{"formula": "CsCl-type ruthenium monosilicide(110)", "case": "16.5 Å film", "xc": "LDA", "theoretical band gap [eV]": 0.00, "experiment": "bulk RuSi (P213): band gap = 0.31 eV (activated resistivity)"}
{"formula": "C15 HfZn2", "sg": "Fd-3m", "case": "neutral Zn vacancy, 24-atom cell", "xc": "r²SCAN", "mean outward shift of the defect site's first shell of neighbours [Å]": -0.059, "largest shift of a host atom [Å]": 0.062}
{"formula": "Ga3Al3PSb5", "sg": "P3m1", "case": "neutral Al vacancy (site 1 of 3), 36-atom cell", "xc": "HSE03", "remark": "doubtful", "net spin moment of the cell [μB]": 0.001, "largest spin moment on one atom [μB]": 0.000}
{"formula": "Na3P", "sg": "Immm", "xc": "revPBE+D3", "shear modulus (Hill average) [GPa]": 12.02, "Young's modulus (Hill average) [GPa]": 30.26, "Poisson's ratio (Hill average)": 0.259, "longitudinal speed of sound in a polycrystal [km/s]": 4.314, "transverse speed of sound in a polycrystal [km/s]": 2.461, "elastic Debye temperature [K]": 295.6}
{"formula": "ordered LiTa0.5Nb0.5O3", "sg": "R3", "case": "Mn_Li center (site 1 of 2), 1 in 8", "xc": "PBE", "remark": "doubtful: the moment doesn't fit the electron count, so bands are partly filled on this k-mesh", "theoretical widest gap near the Fermi level [eV]": 1.318, "theoretical gap between filled and empty levels [eV]": 0.000}
{"formula": "GeHfO4(010)", "sg": "P21/m", "case": "3.9 Å film", "xc": "PBE", "remark": "doubtful: it includes the strain energy of another functional's geometry", "surface energy [J/m²]": 0.44}
{"formula": "Bi2OSe2", "sg": "P4/nmm", "case": "(100) surface, 8.1 Å film", "xc": "HSE06@PBE", "ionization potential [eV]": 5.67}
{"formula": "bcc iron(111)", "sg": "Im-3m", "case": "8.2 Å film", "xc": "PBEsol", "density of states within about 0.2 eV of the Fermi level [states/eV per atom]": 1.106, "spin polarisation near the Fermi level [%]": 6.11, "largest spin moment on one atom [μB]": 2.827}
{"formula": "CrCo3S4Br4", "case": "sheet", "xc": "r²SCAN", "largest spin moment on one atom [μB]": 2.936}
{"formula": "Mn3Ga", "sg": "P63/mmc", "xc": "LDA", "lattice constant a [Å]": 5.003, "lattice constant c [Å]": 4.049, "density [g/cm³]": 8.877, "mean distance to the nearest neighbour [Å]": 2.433, "shortest distance between two atoms [Å]": 2.410, "experiment": "Mn3Ga (tetragonal, I4/mmm): density = 7184 kg/m³ (300 K, from X-ray cell)"}
{"formula": "PbCd2Zn3Se6", "sg": "Cm", "xc": "PBE0", "theoretical band gap [eV]": 2.70}
{"formula": "ordered Hf0.5Zr0.5O2", "case": "(001)-cut slab, about 7 Å thick ({100} on the underlying tetragonal axes), with S for the outermost O", "xc": "PBEsol", "work function [eV]": 4.34}
{"formula": "MoSeTe", "sg": "P3m1", "case": "sheet, 2 layers", "xc": "PBE+D3(BJ)", "mean distance to the nearest neighbour [Å]": 2.595, "height between the outermost atoms [Å]": 10.10, "mean spacing of the layers [Å]": 6.604}
{"formula": "intermetallic Ba2AgAuBi2", "sg": "P-6m2", "xc": "LDA", "theoretical gap between filled and empty levels [eV]": 0.000}
{"formula": "SnMoS4 (tin molybdenum sulfide)", "sg": "P21/m", "xc": "PBE+D3(BJ)", "formation energy [eV per atom]": -0.57}
{"formula": "MgCd5S3Se3", "sg": "P3m1", "case": "neutral H_i center, 36-atom cell, from the pure elements", "xc": "PBE", "formation energy [eV]": 1.60}
{"formula": "NaCl-type tin monophosphide", "case": "neutral P_Sn center, 32-atom cell, P-rich", "xc": "PBE", "remark": "doubtful", "formation energy [eV]": 0.48}
{"formula": "ordered ZnS0.5Se0.5", "sg": "Cm", "xc": "PBE0@PBE", "theoretical smallest direct gap [eV]": 3.540}
{"formula": "ordered Sn0.25Ge0.75", "sg": "Cc", "xc": "PBE", "remark": "doubtful: it includes the strain energy of another functional's geometry", "energy of mixing from Sn and Ge in the Ia-3 structure [meV/atom]": 12.79}
{"formula": "ordered NaSbTe0.5Se1.5", "sg": "Pm", "xc": "MACE-MPA-0+D3(BJ) (machine-learned potential)", "volume [Å³ per atom]": 26.4}
{"formula": "strontium hafnate (SrHfO3)", "sg": "Pnma", "case": "(100) face, 5.8 Å film", "xc": "SevenNet-0 (machine-learned potential)", "surface energy [J/m²]": 1.03}
{"formula": "zinc-blende aluminum phosphide", "sg": "F-43m", "xc": "HSE06", "theoretical smallest direct gap [eV]": 4.149, "experiment": "smallest direct gap = 3.62 eV (experimental value from Madelung's handbook)"}
{"formula": "GaAlNP", "sg": "P3m1", "case": "neutral N_Ga center, 36-atom cell, from the pure elements", "xc": "PET-OMat-S (machine-learned potential)", "formation energy [eV]": 4.97}
{"formula": "Hf3CrN4 (hafnium chromium nitride)", "sg": "P4/mmm", "xc": "vdW-DF2", "density of states within about 0.4 eV of the Fermi level [states/eV per atom]": 0.332, "spin polarisation near the Fermi level [%]": 13.58, "largest spin moment on one atom [μB]": 2.819}